Simulation summary

## W$_{2}$Mo (Fmmm), -1.5% axial strain in the [100] direction
PBE results
density of states within about 0.2 eV of the Fermi level: 0.525 states/eV per atom
energy relative to the unstrained cell: 4.578 meV/atom
uniaxial stress, positive in tension: -6.110 GPa

## LiCoGa2 (Fm-3m)
SevenNet-0 (machine-learned potential) results
shear modulus (Hill average): 18.12 GPa
Young's modulus (Hill average): 51.42 GPa
elastic constant C11: 112.0 GPa
elastic constant C12: 101.9 GPa
elastic constant C44: 39.41 GPa
Poisson's ratio (Hill average): 0.419

## NaLiTa$_{2}$O$_{6}$ (Cmmm)
PBEsol results
remark: without LO-TO splitting
top optical phonon: 904 cm⁻¹

## PtCuAl$_{3}$ (P3m1)
EAM (force field) results
remark: doubtful: it relaxed to a cell whose proportions differ from the given one's by over 8%; without LO-TO splitting
top optical phonon: 332 cm⁻¹

## CdAuP$_{3}$ (C2/m), (010) in-plane biaxial strain of -2%
PBEsol results
lattice constant a: 6.147 Å
lattice constant b: 14.98 Å
lattice constant c: 4.750 Å
density: 6.923 g/cm³
mean distance to the nearest neighbour: 2.310 Å
shortest distance from P to its first shell of neighbours: 2.194 Å

## ordered Zr$_{0.5}$Ti$_{0.5}$O$_{2}$ (Cmmm), +2% equibiaxial strain in (001), other strain components zero
r²SCAN results
remark: doubtful
mean electron mass: 0.97 electron masses

## ScInN2 (R-3m), -0.75% biaxial strain in the (0001) plane
WC results
energy relative to the unstrained cell: 1.905 meV/atom
mean in-plane stress, positive in tension: -3.389 GPa

## Cs2AgInCl6 double perovskite (Fm-3m), -1% uniaxial strain along [111]
PBEsol results
remark: doubtful
mean electronic relative permittivity: 4.001
long-wavelength refractive index (mean over directions): 2.000

## Ba$_{2}$Ag$_{2}$CSe (P$\bar{6}$m2), at a pressure of 1 GPa
PET-MAD-S 1.6 (machine-learned potential) results
volume: 24.8 Å³ per atom

## ordered Mg$_{0.25}$Zn$_{0.75}$S (Pmn2$_{1}$)
PBE+D3(BJ) results
remark: doubtful: it includes the strain energy of another functional's geometry
energy of formation: -1.04 eV per atom

## BaSnZr$_{2}$O$_{6}$ (P4/mmm)
HSE06@PBE results
theoretical smallest direct gap: 4.253 eV

## ordered Hg$_{0.25}$Zn$_{0.75}$Te (Amm2), -1% axial strain in the [010] direction
HSE06@PBE results
theoretical band gap: 1.47 eV

## Ti$_{3}$Ni$_{5}$ (Im$\bar{3}$m)
SevenNet-l3i5 (machine-learned potential) results
lowest optical phonon at the zone centre (negative if imaginary): -108.6 cm⁻¹

## WMoS$_{2}$Se$_{2}$ (Cm), +3.6% axial strain in the [001] direction
PBE results
hole mass (harmonic mean over directions): 0.668 m_e

## cubic K$_{2}$SeBr$_{6}$ (Fm$\bar{3}$m)
PBE+D3(BJ) results
energy of formation: -1.14 eV per atom

## In3P2As (Imm2)
r²SCAN results
mean electron mass: 0.05 electron masses

## WSeTe, sheet, biaxial strain ε$_{∥}$ = -0.5%
PET-OMat-S (machine-learned potential) results
lowest optical phonon at the zone centre (negative if imaginary): 136.0 cm⁻¹

## Ca2GeO4 (P63mc)
PBE results
remark: doubtful
hole mass (harmonic mean over directions): 1.863 m_e

## ordered NbS$_{0.5}$Se$_{1.5}$ (P$\bar{6}$m2)
PBE+D3(BJ) results
density: 6.098 g/cm³
mean distance to the nearest neighbour: 2.552 Å
lattice constant a: 3.398 Å
lattice constant c: 24.78 Å
mean distance from the Nb site to its 6 nearest neighbours: 2.563 Å

## HgZn3Se2Te2 (P3m1), -1.5% biaxial strain in the (0001) plane
Stillinger-Weber (force field) results
volume: 26.1 Å³ per atom

## SnGeSi$_{2}$O$_{8}$ (Pm), (001) in-plane biaxial strain of -1%
MACE-MPA-0 (machine-learned potential) results
energy relative to the unstrained cell: 2.292 meV/atom
mean in-plane stress, positive in tension: -3.865 GPa

## ordered WS$_{1.5}$Se$_{0.5}$, sheet, biaxial strain ε$_{∥}$ = +1%
GFN1-xTB (tight binding) results
remark: doubtful
hole mass (harmonic mean over directions): 1.174 m_e

## BeCo$_{3}$O$_{4}$ (I$\bar{4}$2m)
PBEsol results
remark: not the ground state
energy of formation: -1.19 eV per atom

## α-WO$_{3}$ (P4/nmm), shear strain of +3% between the [001] and [110] directions
PBE results
theoretical band gap: 0.58 eV
experimental value: unstrained WO3 (P21/c): band gap = 2.72 eV

## BeCd$_{2}$HgSe$_{4}$ (Pmm2)
PBEsol results
theoretical smallest direct gap: 0.402 eV

## Al$_{5}$PAs$_{2}$Sb$_{2}$ (Cm), +1.2% axial strain in the [001] direction
PET-MAD-S 1.6 (machine-learned potential) results
energy relative to the unstrained cell: 1.227 meV/atom
uniaxial stress, positive in tension: 1.336 GPa

## NaLiY2S4 (P1), P1 order
MACE-MPA-0+D3(BJ) (machine-learned potential) results
transverse speed of sound in a polycrystal: 3.300 km/s
elastic Debye temperature: 397.0 K

## β-Ti$_{3}$Au
EAM (force field) results
remark: without LO-TO splitting
top optical phonon: 371 cm⁻¹

## Hf$_{2}$WTiO$_{8}$ (C2/m), (010) in-plane biaxial strain of -0.8%
LDA results
theoretical band gap: 0.00 eV

## WRe$_{3}$O$_{12}$ (Pmm2)
r²SCAN results
remark: doubtful
density of states within about 0.4 eV of the Fermi level: 0.317 states/eV per atom

## V$_{3}$PdHg$_{8}$ (P4/mmm), lattice fixed to that of V$_{3}$PdZn$_{8}$
optB88-vdW results
spin polarisation near the Fermi level: 7.42 %
largest spin moment on one atom: 1.722 μB

## wurtzite ZnO
RPBE results
theoretical smallest direct gap: 0.952 eV
experimental value: band gap = 3.4 eV